Simulation summary

| formula | space group | system | lab value | functional | remark | result |
|---|---|---|---|---|---|---|
| wurtzite aluminium nitride | - | - | - | DFT-PBE | - | CBM effective mass 0.29 m0 |
| wurtzite boron monophosphide | No. 186 | +1% equibiaxial strain in (0001) | unstrained BP (zinc blende, F-43m): highest zone-centre phonon 794 cm⁻¹ (300 K, Raman scattering) | PET-OMAD-S (machine-learned potential) | without LO-TO splitting | highest Γ-point phonon frequency 769 1/cm |
| ruthenium monoaluminide | No. 194 | - | RuAl (B2, Pm-3m): density 7.95 g/cm³ | DFT-PBEsol | - | mass per unit volume 7.730 g/cm³; average nearest-neighbor distance 2.566 Å; unit-cell parameter a 2.835 Å; c-axis lattice parameter 7.902 Å; ⟨dNN⟩ (Ru site, 12-fold coordination) 2.700 Å |
| HfNiSi | F-43m | at 2 GPa | - | DFT-r2SCAN | - | theoretical direct band gap 1.442 eV |
| ordered Mg₀.₇₅Zn₀.₂₅O | No. 123 | -1.6% equibiaxial strain in (001) | - | rigid-ion Morse (force field) | - | atomic volume 9 A^3/atom |
| In₂AlP₂Sb | No. 119 | - | - | DFT (LDA) | - | E_form -0.2 eV atom⁻¹ |
| NbW₇ | No. 229 | - | - | DFT-PBEsol | - | mass per unit volume 18.05 g/cm³; average nearest-neighbor distance 2.742 Å; unit-cell parameter a 6.331 Å; ⟨dNN⟩ (Nb site, 8-fold coordination) 2.742 Å |
| ZrSi₂N₃ | No. 164 | - | - | DFT-PBEsol | - | stiffness matrix element C33 462.0 GPa; stiffness matrix element C44 173.5 GPa; orientationally averaged unscreened plasma frequency 5.922 eV; in-plane Drude plasma frequency 7.203 eV; bare c-axis plasma frequency ωp,c 1.210 eV; direction-averaged ρλ 10.52 10⁻¹⁶ Ω m² |
| α-titanium | No. 194 | - | density 4.5 g/cm³ (298 K), a = 2.95, c = 4.67 Å (hcp) | DFT-PBEsol | - | mass per unit volume 4.752 g/cm³; average nearest-neighbor distance 2.843 Å; unit-cell parameter a 2.899 Å; c-axis lattice parameter 4.596 Å; ⟨dNN⟩ (Ti site, 12-fold coordination) 2.871 Å |
| MgBeSe₂ | No. 156 | - | - | PET-OMAD-S (machine-learned potential) | - | polycrystalline shear modulus in the Voigt-Reuss-Hill approximation 26.41 GPa; Young's modulus E in the Hill approximation 68.58 GPa; stiffness matrix element C11 89.16 GPa; stiffness matrix element C12 39.51 GPa; stiffness matrix element C13 31.22 GPa; stiffness matrix element C33 132.8 GPa |
| NiB | Cmcm | - | volume 8.02 Å³/atom (diffraction) | rev-vdW-DF2 | - | atomic volume 8 A^3/atom |
| Ru₂CuAl | No. 119 | - | - | DFT-r2SCAN | - | Debye temperature from elastic constants 384.8 K |